| crystal | symmetry | case | theory | V/N [Å³/atom] | expt. |
|---|---|---|---|---|---|
| KHBrI | Pm, #6 | - | r²SCAN | 39 | - |
| Sr3Ag2Mg2P4 | P-3m1 | - | PET-OMAD-S (machine-learned potential) | 23 | - |
| Al2ZrO5 | Cmcm, #63 | -1% biaxial strain in the (001) plane | GGA-PBEsol | 11 | - |
| cubic CaF2 | - | - | HISS+SOC | 13 | volume 13.58 Å³/atom (diffraction) |
| WSiGe | P3212 | - | PET-OMat-S (machine-learned potential) | 15 | - |
| Cs2P2S5O | Imm2 | - | GGA-PBEsol | 30 | - |
| La3PAs2 | Immm | - | PET-OMAD-S (machine-learned potential) | 28 | - |
| RbIrS2 | R-3m, #166 | - | r²SCAN | 21 | - |
| SrCaPt3Zn | R3m, #160 | - | HSE | 19 | - |
| Mg4Bi6O13 | Amm2, #38 | - | r²SCAN | 15 | - |
| Rh2CuSi2 | P4/mbm, #127 | - | HSE | 13 | - |
| In4GeP2S | I-42m, #121 | - | PET-MAD-S 1.6 (machine-learned potential) | 27 | - |
| MgHg2Sn2Se5 | R3m | - | HSE | 24 | - |
| Si7C | P-4m2, #115 | at 5 GPa | rMS-RPBEl | 17 | - |
| YNi | Cmcm, #63 | - | r2SCAN+rVV10 | 20 | YNi (Pnma): volume 20.34 Å³/atom (diffraction) |
| Th3P4-type Hf3N4 | - | +1.5% uniaxial strain along [110] | HSE | 11 | unstrained Hf3N4 (I-43d): volume 10.75 Å³/atom (diffraction) |
| Y2In2Se3S3 | Cm | - | PET-OMat-S+D3(BJ) (machine-learned potential) | 27 | - |
| ordered Ta0.2Nb0.8 | P-1, #2 | - | MACE-MPA-0 (machine-learned potential) | 18 | - |
| Ga2Te5 | I4/m, #87 | +2.25% uniaxial strain along [100] | MACE-MPA-0 (machine-learned potential) | 33 | - |
| beta-cristobalite SiO2 | I-42d, #122 | +4.5% biaxial strain in the (110) plane | HSE | 17 | unstrained SiO2 (P3221): volume 12.57 Å³/atom (diffraction) |
| MoPt2Ni | P4/mmm, #123 | - | MACE-MPA-0 (machine-learned potential) | 15 | - |
| ScZn2Ge | P4/mmm, #123 | - | HSE | 17 | - |
| HfCuSn | F-43m | - | vdW-DF3-opt1 | 19 | - |
| ZrSnO4 | I41md, #109 | - | PET-OMAD-S (machine-learned potential) | 12 | - |